Calculated properties

- MgCuP [P4/nmm]: DFT (r2SCAN) calculated band gap 0.4 eV
- Cs2PbMnBr6 [P-3m1]: DFT (PBEsol) elastic constant C44 2.18 GPa, largest spin moment on one atom 4.477 μB, Poisson's ratio (Hill average) 0.294, longitudinal speed of sound in a polycrystal 1.864 km/s, transverse speed of sound in a polycrystal 1.008 km/s, elastic Debye temperature 101.0 K
- Ba3MgN2O [P4/mmm]: HLE17 hole mass (harmonic mean over directions) 0.872 m_e
- VMnGa2 [F-43m]: DFT (r2SCAN) (remark: doubtful: a missing or small moment may come from starting with too little spin, or none) density 7.997 g/cm³, mean distance to the nearest neighbour 2.548 Å, lattice constant a 5.884 Å, mean distance from the Ga site to its 8 nearest neighbours 2.548 Å
- BaCa2MgO [P4/mmm], in the BaSr2MgO lattice: DFT (PBEsol) density of states within about 0.2 eV of the Fermi level 0.642 states/eV per atom
- YAuSe2 [R-3m], in the YAuS2 lattice: hybrid DFT (HSE06) calculated smallest direct gap 3.221 eV
- A15 Mo3Pt: DFT (PBEsol) volume 15 Å³/atom [lab value: volume 15.50 Å³/atom (diffraction)]
- Cs2RbTlPd2S4 [Cm], +1.12% shear strain between [001] and [010]: hybrid DFT (HSE06) calculated smallest direct gap 2.355 eV
- Ba2HgS2Br2 [C2/m]: hybrid DFT (HSE06) calculated band gap 4.0 eV
- Ca4MgTe4S [Immm]: DFT (PBEsol) mean electronic relative permittivity 6.819, long-wavelength refractive index (mean over directions) 2.611
- MgZr3Zn2NiAl2 [Amm2]: hybrid DFT (HSE06) calculated band gap 0.0 eV
- CsNaPdH2 [I4mm]: DFT (PBEsol) (remark: doubtful: two programs disagree under PBEsol) mean electronic relative permittivity 8.273, long-wavelength refractive index (mean over directions) 2.876
- TiCu2 [P6/mmm]: MACE-MPA-0 (machine-learned potential) shear modulus (Hill average) 50.00 GPa, Young's modulus (Hill average) 134.8 GPa, elastic constant C11 254.9 GPa, elastic constant C12 111.5 GPa, elastic constant C13 93.08 GPa, elastic constant C33 225.3 GPa
- HfZrO4 [I-4m2], at 2.5 GPa: DFT (LDA) calculated band gap 4.0 eV
- ordered Sn0.125Ge0.75Si0.125 [R3m]: hybrid DFT (HSE06) volume 24 Å³/atom
- LaPtSi [I41md]: SCAN+rVV10 volume 22 Å³/atom